First-principles data

barium gallate [Pnma]; evGW0@r2SCAN; theoretical smallest direct gap 4.130 eV
K2MgCl2I2 [I4/mmm], at 1 GPa; LMBJ; theoretical smallest direct gap 5.172 eV
Ge₂H₇N₃O₂ [P1̄]; DD-PBE0; theoretical smallest direct gap 6.363 eV
BN [Fmm2]; GFN1-xTB (tight binding); theoretical smallest direct gap 3.853 eV; vs experimental value: BN (hexagonal (h-BN), P63/mmc): smallest direct gap 6.45 eV (film, doped, 300 K, photocurrent excitation spectroscopy)
ZnN₆ [C2], biaxially strained by -3% in the (001) plane, cell otherwise fixed; AM05; theoretical smallest direct gap 3.625 eV
GaAlPAs [Pmm2]; evGW0@r2SCAN; theoretical smallest direct gap 2.270 eV
C₄Cl₃CoO₄Si [R3], P = 1.5 GPa; PBEsol0; theoretical smallest direct gap 6.098 eV
Li2TiCl6 [P-31m], on the lattice of Li2TiBr6; HSE06+D3; theoretical smallest direct gap 3.673 eV
Al5As4P [I-4]; QSGW; theoretical smallest direct gap 2.841 eV
C10H6Cl2N2O4 [P-1]; HSE06+D3(BJ); theoretical smallest direct gap 2.440 eV
Be₂Si₂P₃As [C2]; SCAN+rVV10; theoretical smallest direct gap 1.344 eV
RbKH2S2O6 [P1], -3% uniaxial strain along [001]; HSE; theoretical smallest direct gap 6.532 eV; energy relative to the unstrained cell 1.265 meV/atom; uniaxial stress, positive in tension -0.742 GPa
gallium sesquitelluride [P6₁]; r2SCAN0; theoretical smallest direct gap 2.296 eV
CsGeSbI6 [P312]; DD-PBE0; theoretical smallest direct gap 3.538 eV
Pb₅CdSe₃Te₃ [P3m1]; HSE; theoretical smallest direct gap 1.108 eV
CuGaTeS [Cc], -2% isotropic strain within the (001) plane; B3PW91; theoretical smallest direct gap 2.002 eV
Bi₇SbSe₁₂ [Pm]; r2SCAN+D3(BJ); theoretical smallest direct gap 1.270 eV
C₇H₃ClN₂O₂ [P1̄]; rVV10; theoretical smallest direct gap 2.503 eV
Na₂Mg₂AsP [P4̄m2]; r²SCAN; theoretical smallest direct gap 1.852 eV
LiBSe2 [I-42d], -1.5% uniaxial strain along [001]; rSCAN; theoretical smallest direct gap 2.341 eV
RbKNaSb [P3̄m1]; DFT-LDA; theoretical smallest direct gap 0.484 eV
Rb3ClBr2 [P-3m1], on the lattice of Cs3ClBr2; GW (G0W0 from HSE06); theoretical smallest direct gap 7.193 eV
MgTl₂CdF₆ [P4/mmm], P = 3 GPa; GGA-PBEsol; theoretical smallest direct gap 3.720 eV
rhombohedral barium bismuth oxide [R3̄], [0001]–[112̄0] shear strain: +1.2%; HSE (remark: doubtful: the cells may differ in a second way, such as a distortion that only some of them made, so their differences needn't come from the stated change); theoretical smallest direct gap 2.017 eV; energy relative to the unstrained cell -0.237 meV/atom